Calculated properties

| Crystal | Space group | System | Method | Remark | Result | observed |
|---|---|---|---|---|---|---|
| AgHg2GaS4 | I-42m, tetragonal | biaxially strained by +2% in the (001) plane | DFT-LDA | - | strain energy E_s 3.012 meV per atom; direction-averaged in-plane stress σ_ip (positive for tension) 1.063 GPa | - |
| HfTa3C4 | Cmmm | - | PET-OMat-S (machine-learned potential) | - | bulk modulus K 291 GPa | - |
| Hf2AuC | R3m, rhombohedral | - | r²SCAN+SOC | - | formation energy from the elements -0.78 eV atom⁻¹ | - |
| MgHfZnGa | Pmmm, orthorhombic | - | GGA-PBEsol | - | lowest q = 0 optical phonon frequency ν_opt (minus sign if imaginary) 117.8 cm^-1 | - |
| β-zirconium molybdate | - | +1% strain applied along the [100] axis | r²SCAN | - | length of lattice vector a 11.60 Å; lattice parameter b 7.861 Å; unit-cell edge length c 7.483 Å; D_calc 4.749 g cm⁻³; average nearest-neighbor distance 1.828 Å; shortest center-to-vertex distance in the Mo coordination polyhedron 1.682 Å | ZrMo2O8 (C2/c): a = 11.424, b = 7.93, c = 7.461 Å (single crystal, 293 K, single-crystal X-ray diffraction, on the paper's own axes); unstrained ZrMo2O8 (monoclinic, C2/c): density = 4.771 g/cm³ (powder, X-ray density, X-ray diffraction) |
| LiScSSe | P3m1, trigonal | - | WC | - | effective mass of electrons 1.01 m0 | - |
| BaPdZn2 | R-3m | +3.6% biaxial strain in the (0001) plane | HSE | - | calculated band-gap energy 0.00 eV | - |
| TiNiCu | I4mm, tetragonal | - | r²SCAN+rVV10 | - | DOS within ~0.2 eV of E_F 0.419 states/eV per atom; ⟨v_F⟩ 3.891 10⁵ m/s | - |
| AuGaTe2 | I-42d, tetragonal | - | AM05 | - | volume 30.7 Å³ per atom | - |
| Ba3Ti2O7 | I4/mmm, tetragonal | - | r²SCAN | doubtful: two programs disagree under PBEsol | harmonic mean of the directional hole effective masses 5.256 m0 | - |
| Cs3K2AuSb2 | R-3m | - | RS-DDH | - | calculated band-gap energy 1.84 eV | - |
| MgYGaO4 | Imma, orthorhombic | in the MgScGaO4 lattice | HISS | - | calculated band-gap energy 5.95 eV | - |